DFT results

LDA gives CdIrLi2 (I4/mmm) a cell volume per atom of 14 Å³/atom.

mBEEF gives Sr2Rh4NiBi3 (P-4m2) (remark: doubtful: it includes the strain energy of another functional's geometry) a formation energy from the elements of -0.4 eV per atom.

LDA gives CI2Se4 (Pna21) (at 2 GPa) a calculated minimum direct band gap of 1.282 eV.

SevenNet-l3i5 (machine-learned potential) predicts that BiAuF6 (Fm-3m) has a cell volume per atom of 21 Å³/atom.

GGA-PBEsol predicts that ScGeNO2 (I212121) has a CBM effective mass of 0.52 m₀.

HSE gives Sr3CoC3P2N (Pm) a formation energy from the elements of -0.3 eV per atom.

rVV10 predicts that Re2Ti2S3Te5 (P3m1) has a near-Fermi-level density of states (DOS, window half-width ≈ 0.4 eV) of 0.774 states/eV per atom.

Tersoff (force field) gives β-cristobalite silicon(IV) oxide (Fd-3m) (+4.5% uniaxial strain along [111]) an E_strain of 13.55 meV atom⁻¹ and a uniaxial normal stress (compression negative) of 5.437 GPa.

r²SCAN predicts that MgCd2Zn3S6 (P3m1) has a calculated energy gap of 2.0 eV.

r²SCAN predicts that RhNi7 (Fm-3m) has a compression modulus of 223 GPa.

rVV10 predicts that C5H8F4N2O (C2/c) has a calculated minimum direct band gap of 3.651 eV.

r²SCAN+rVV10 predicts that NiPS3 (nickel hexathiohypodiphosphate) (C2/m) has a largest atomic spin magnetic moment of 1.356 μB. In experiments on it, the ordered moment is 1.05 μB (monoclinic layered honeycomb, for Ni, quoted from earlier experiment).

PBEsol+SOC gives UNi2P2 (I4/mmm) (+1.5% uniaxial strain along [110]) a magnetization M of 0.3 μB per atom.

MS0 gives SrPd2SnP (I4mm) (remark: doubtful: it includes the strain energy of another functional's geometry) a formation energy from the elements of -0.8 eV per atom.

GGA-PBEsol predicts that KCdCO3F (P-6m2) has a cell volume per atom of 14 Å³/atom. When KCdCO3F (P-6m2) is measured, the volume is 14.44 Å³/atom (293 K, diffraction).

GGA-PBEsol gives TiCo (Pm-3m) (+2% biaxial strain in the (110) plane, other dimensions held) a magnetization M of 0.4 μB per atom.